Simulation summary

crystal, symmetry, case, theory, remark, result, experimental value
Bi3As, Cm, -, AM05, doubtful, electronic DOS in a window of about ±0.2 eV centered on the Fermi energy 0.071 states/eV per atom, -
Ca3SnI8, P3m1, -, vdW-DF-cx, -, direction-averaged hole mass mh (harmonic mean) 2.411 m_e, -
zinc-blende indium monophosphide, F-43m, [110] axis strained uniaxially by -1.5%, optB88-vdW, -, ΔE vs. the undeformed cell 1.533 meV/atom; stress along the uniaxial loading direction (positive for tension) -1.235 GPa, -
SnCO4, I-4, +2.4% biaxial strain in the (001) plane, DFT (PBE), -, ΔE vs. the undeformed cell 1.671 meV/atom; mean in-plane stress σ∥ (positive = tensile) 0.961 GPa, -
platinum monogermanide, P63mc, -, DFT (PBE), -, electronic DOS in a window of about ±0.2 eV centered on the Fermi energy 0.353 states/eV per atom; mean carrier speed at the Fermi energy 8.819 10⁵ m/s; energy difference ΔE with respect to the Pnma phase 264.5 meV/atom, -
ZrSeTe, -, 2D sheet, DFT-LDA, doubtful, electron affinity χ 5.57 eV, -
CdZnSSe, Cm, +3% biaxial strain in the (010) plane, Stillinger-Weber (force field), -, V/N 24.7 Å3/atom, -
Mo3Co3SnGeSi2, Pm, -, r2SCAN meta-GGA, -, electronic DOS in a window of about ±0.2 eV centered on the Fermi energy 0.768 states/eV per atom, -
HfPtSe3Te, -, "sheet, -0.8% biaxial strain in its plane", DFT-LDA, doubtful, electronic DOS in a window of about ±0.2 eV centered on the Fermi energy 0.175 states/eV per atom, -
PbGeCTe, -, "sheet, -1% biaxial strain in its plane", DFT (PBEsol), doubtful, E_vac − EF 3.21 eV, -
ZrW2N3, I4/mmm, -, DFT (PBEsol), -, ρ 13.17 g cm⁻³; mean distance to the closest neighbouring atom 2.131 angstrom; lattice parameter a 3.102 angstrom; lattice parameter c 13.13 angstrom; mean bond length between the W site and its 6 nearest neighbours 2.177 angstrom, -
NbTi3O8, C2/m, -, revTPSS, doubtful, electronic DOS in a window of about ±0.4 eV centered on the Fermi energy 0.336 states/eV per atom; spin polarisation in the vicinity of the Fermi level 39.19 %, -
Ag3Sb, Pmm2, ε_biax = -1% in the (100) plane, DFT (PBE), -, electronic DOS in a window of about ±0.2 eV centered on the Fermi energy 0.297 states/eV per atom; mean carrier speed at the Fermi energy 8.897 10⁵ m/s; ΔE vs. the undeformed cell 1.340 meV/atom; mean in-plane stress σ∥ (positive = tensile) -0.917 GPa, -
SrPbZr2O6, Pmm2, -, DFT-LDA, doubtful, electron band mass 1.31 m_e, -
vanadium(IV) telluride, -, 2D sheet, DFT (PBEsol), doubtful, net magnetization 0.18 μB/atom, -
GaBNSb, Pmm2, under 6 GPa pressure, rev-vdW-DF2, doubtful, mean carrier speed at the Fermi energy 8.003 10⁵ m/s, -
wurtzite cadmium(II) selenide, P63mc, [0001] axis strained uniaxially by -1.5%, DFT (PBEsol), -, calculated energy gap 0.57 eV, "unstrained CdSe (hexagonal, P63mc): band gap = 1.75 eV"
Sn3Ge4Te7, C2/m, ε_biax = -3% in the (010) plane, r2SCAN meta-GGA, -, lattice parameter a 18.36 angstrom; cell parameter along the b axis 4.405 angstrom; lattice parameter c 10.35 angstrom; ρ 6.591 g cm⁻³; mean distance to the closest neighbouring atom 2.960 angstrom; shortest Ge–neighbor distance in the first coordination shell 2.904 angstrom, -
LaScS3, P3m1, -, SevenNet-l3i5 (machine-learned potential), doubtful: it relaxed to a cell whose proportions differ from the given one's by over 8%; without LO-TO splitting, ω_max(Γ) 300 1/cm, -
silicon(IV) oxide, I41/amd, -, PBE+D3(BJ), doubtful: it includes the strain energy of another functional's geometry, energy difference ΔE with respect to the P43212 phase 8.86 meV/atom, -
Mg2TiGeO6, R3, with the lattice vectors of Mg2SnGeO6, RPBE, doubtful, electron band mass 2.25 m_e, -
aluminum(III) oxide, R3m, -, DFT (PBEsol), -, lattice parameter a 3.013 angstrom; lattice parameter c 17.29 angstrom; ρ 3.737 g cm⁻³; mean distance to the closest neighbouring atom 1.865 angstrom; shortest Al–neighbor distance in the first coordination shell 1.740 angstrom; longest Al bond length in the first coordination shell 1.989 angstrom, Al2O3 (R-3c): density = 3.9 g/cm³ (Dupont fibre)
alpha-trizinc diphosphide, P42/nmc, ε_biax = -2% in the (100) plane, DFT (PBEsol), -, ΔE vs. the undeformed cell 7.622 meV/atom; mean in-plane stress σ∥ (positive = tensile) -3.519 GPa, -
Pb2TeS, Imma, on the lattice of In2TeS, DFT-LDA, -, calculated energy gap 0.00 eV, -
SmNiFeIn2, I-4m2, -, DFT (PBEsol), -, ρ 8.070 g cm⁻³; mean distance to the closest neighbouring atom 2.699 angstrom; lattice parameter a 4.232 angstrom; lattice parameter c 11.36 angstrom; mean bond length between the In site and its 4 nearest neighbours 2.544 angstrom, -
sodium metagermanate, Cmc21, -, PBEsol+D3, -, V/N 13.8 Å3/atom, volume = 13.83 Å³/atom (diffraction)
ordered IrAl0.25Ga0.75, Im-3m, -, LAK, doubtful, electronic DOS in a window of about ±0.2 eV centered on the Fermi energy 0.315 states/eV per atom, -
Cd6Se5Te, R3, -1% uniaxial strain along [0001], MACE-MPA-0 (machine-learned potential), -, V/N 31.2 Å3/atom, -
Li2TaNbO6, R3, +1.5% shear deformation between [1-100] and [11-20], PET-OMAD-S (machine-learned potential), -, ΔE vs. the undeformed cell 0.567 meV/atom; τ_shear 1.192 GPa, -
Sr2CaMoO6, Fm-3m, -, DFT-LDA, -, V/N 13.5 Å3/atom, Sr2CaMoO6 (P21/c): volume = 13.79 Å³/atom (diffraction)
LiNa2CuSe2, P-6m2, ε_biax = +1% in the (0001) plane, PBEsol0, -, calculated energy gap 2.14 eV, -
Rb2PbCuBr6, Fm-3m, -, PET-OMat-S (machine-learned potential), -, G_VRH 7.55 GPa; E_Hill 20.56 GPa; stiffness matrix element C11 33.16 GPa; stiffness matrix element C12 20.43 GPa; stiffness matrix element C44 8.47 GPa; Poisson's ratio (Hill) 0.361, -